Calculations on HfMn₆Sn₆ (P6/mmm) (+1.5% uniaxial strain along [0001]) with PBEsol yield a lattice constant a of 5.302 angstrom, a cell parameter along the c axis of 8.946 angstrom, a mass per unit volume of 9.305 g/cm³, a mean NN distance of 2.704 angstrom, a distance from manganese to the closest atom in its first coordination shell of 2.651 angstrom and a distance from Mn to its farthest first-shell neighbor of 2.745 angstrom. As measured, unstrained HfMn6Sn6 (P6/mmm) has a = 5.449, c = 8.977 Å (300 K, neutron powder diffraction).
With rev-vdW-DF2, we obtain for an atomically thin sheet of PbSnSe₂Te a lattice constant a of 4.084 angstrom, a mean NN distance of 2.843 angstrom and a vertical distance between the top and bottom atoms of 7.603 angstrom.
With PBEsol, we obtain for Y₃GaO₆ (Cmc2₁) a lattice constant a of 8.791 angstrom, a b-axis lattice constant of 11.03 angstrom, a cell parameter along the c axis of 5.380 angstrom, a mass per unit volume of 5.507 g/cm³, a mean NN distance of 2.029 angstrom and a distance from gallium to the closest atom in its first coordination shell of 1.838 angstrom. Measurements on it find a = 8.843, b = 11.098, c = 5.398 Å (powder, 295 K, X-ray diffraction, on the paper's own axes).
With PBE, we obtain for B20 iron monosilicide (at 16 GPa) a lattice constant a of 4.356 angstrom, a mass per unit volume of 6.746 g/cm³, a mean NN distance of 2.241 angstrom, a distance from iron to the closest atom in its first coordination shell of 2.241 angstrom, a distance from Fe to its farthest first-shell neighbor of 2.673 angstrom and a dilatation ΔV/V of -6.083 %. Measurements on FeSi (P213) at ambient pressure find a = 4.483 Å and a density of 6.1 g/cm³.
With PBEsol, we obtain for ordered HgS₀.₆Se₀.₄ (R3m) (+2% biaxial strain in the (0001) plane) a lattice constant a of 4.314 angstrom, a cell parameter along the c axis of 50.99 angstrom, a mass per unit volume of 7.620 g/cm³, a mean NN distance of 2.595 angstrom, a distance from selenium to the closest atom in its first coordination shell of 2.648 angstrom and a distance from Se to its farthest first-shell neighbor of 2.677 angstrom.
Calculations on Nb6Zn7 (R-3m) with LDA yield a lattice constant a of 4.972 angstrom, a cell parameter along the c axis of 26.85 angstrom, a mass per unit volume of 8.797 g/cm³, a mean NN distance of 2.556 angstrom, a distance from zinc to the closest atom in its first coordination shell of 2.448 angstrom and a distance from Zn to its farthest first-shell neighbor of 2.931 angstrom.
With PBE, we obtain for Ga₂Al₂SiO₈ (C2/m) (-0.8% biaxial strain in the (001) plane) a lattice constant a of 12.04 angstrom, a b-axis lattice constant of 2.896 angstrom, a cell parameter along the c axis of 9.290 angstrom, a mass per unit volume of 4.420 g/cm³, a mean NN distance of 1.829 angstrom and a distance from aluminum to the closest atom in its first coordination shell of 1.867 angstrom.
Calculations on ordered PbS₀.₂₅Se₀.₃₇₅Te₀.₃₇₅ (Pmm2) with PBE yield a lattice constant a of 4.456 angstrom, a b-axis lattice constant of 8.912 angstrom, a cell parameter along the c axis of 12.89 angstrom, a mass per unit volume of 7.595 g/cm³ and a mean NN distance of 2.979 angstrom.
Calculations on HfTiO4 (Pmn21) (at 2 GPa) with PBE yield a lattice constant a of 3.111 angstrom, a b-axis lattice constant of 9.452 angstrom, a cell parameter along the c axis of 4.719 angstrom, a mass per unit volume of 6.947 g/cm³, a mean NN distance of 1.998 angstrom and a distance from titanium to the closest atom in its first coordination shell of 1.944 angstrom. Experiment gives HfTiO4 (Pbcn) at ambient pressure a density of 7.21 g/cm³.
Calculations on ZrSi₄C₃Ge₂ (R3m) (at 6 GPa) with PBEsol (remark: doubtful: the cells may differ in a second way, such as a distortion that only some of them made, so their differences needn't come from the stated change) yield a lattice constant a of 3.050 angstrom, a cell parameter along the c axis of 49.84 angstrom, a mass per unit volume of 4.776 g/cm³, a mean NN distance of 2.054 angstrom, a distance from carbon to the closest atom in its first coordination shell of 1.846 angstrom and a distance from C to its farthest first-shell neighbor of 1.916 angstrom.
With PBE, we obtain for β-iron monoboride (Pnma) (+2.25% uniaxial strain along [010]) a lattice constant a of 5.342 angstrom, a b-axis lattice constant of 3.012 angstrom, a cell parameter along the c axis of 3.977 angstrom, a mass per unit volume of 6.919 g/cm³, a mean NN distance of 1.968 angstrom and a distance from boron to the closest atom in its first coordination shell of 1.816 angstrom. Experiment gives FeB (Pnma) a = 5.501, b = 2.948, c = 4.06 Å (powder X-ray diffraction, on the paper's own axes). Experiment gives unstrained FeB (Pnma) a density of 6.75 g/cm³.
With PBE, we obtain for Na₂HCl (R-3m) (+1% biaxial strain in the (10-10) plane) a lattice constant a of 3.763 angstrom, a cell parameter along the c axis of 18.69 angstrom, a mass per unit volume of 1.776 g/cm³, a mean NN distance of 2.604 angstrom, a distance from sodium to the closest atom in its first coordination shell of 2.546 angstrom and a distance from Na to its farthest first-shell neighbor of 2.787 angstrom.